Computed values

crystal  space group  system  theory  remark  result  experimental value
nickel tungsten oxide (NiWO4)  P2/c, No. 13  -  SCAN+rVV10  not the ground state; doubtful: it includes the strain energy of another functional's geometry  formation energy from the elements -2.07 eV/atom  formation enthalpy -1128 kJ/mol (298 K)
yttrium tantalum carbide (Y2Ta2C3)  C2/m, No. 12  (001) facet, t_film = 5.4 Å  LDA  -  work function Φ 4.10 eV  -
Pt3Se4  R-3m  neutral C interstitial, 28-atom cell  HSE06  -  N(E) within ~0.4 eV of E_F 0.271 states/eV per atom  -
Mg-Pt compound MgPt2  I4_1/amd, No. 141  neutral Pt-site vacancy (next to 6 Mg and 6 Pt), supercell size: 24 atoms, chemical potential limit: Mg-rich  r2SCAN  -  defect formation energy 1.08 eV  -
Al2B2P3Sb  R3m, No. 160  (11-20) facet, t_film = 9.1 Å  PBEsol  -  ionization potential (IP) 5.03 eV  -
HfCuSiAs  P4/nmm, No. 129  (100) facet, t_film = 3.6 Å  r²SCAN+SOC  -  N(E) within ~0.2 eV of E_F 0.344 states/eV per atom  -
yttrium niobium nitride (YNbN2)  P6_3/mmc, No. 194  -  PBEsol  -  elastic stiffness c33 520.8 GPa; elastic stiffness c44 177.5 GPa; ν_H 0.226; polycrystalline longitudinal elastic wave velocity v_l 8.088 km s⁻¹; speed of sound (shear waves, polycrystal) 4.815 km s⁻¹; Debye temperature derived from elastic moduli 695.2 K  -
Fe3GeTe2  P6_3/mmc, No. 194  -  LDA  -  total magnetic moment per atom 0.99 μB/atom  saturation moment per atom 0.7391 μB (2 K, vibrating-sample magnetometry)
PtNi3GeSi3  R3  neutral Pt vacancy, 32-atom cell  r²SCAN+SOC  -  N(E) within ~0.4 eV of E_F 0.390 states/eV per atom  -
Ti-Pt-Ga compound TiPtGa  P6_3/mmc, No. 194  (11-20) facet, t_film = 8.7 Å  LDA  -  N(E) within ~0.2 eV of E_F 0.882 states/eV per atom  -
strontium scandium oxide (Sr3Sc4O9)  R3, No. 146  Y substituting for Sr (site 3 of 3), substituted fraction x = 1/6  SevenNet-l3i5 (machine-learned potential)  -  energy of substitution -0.27 eV  -
Ir-Pd-Zn-Sn compound IrPdZnSn  I-4m2, No. 119  -  HSE06  -  N(E) within ~0.4 eV of E_F 0.252 states/eV per atom  -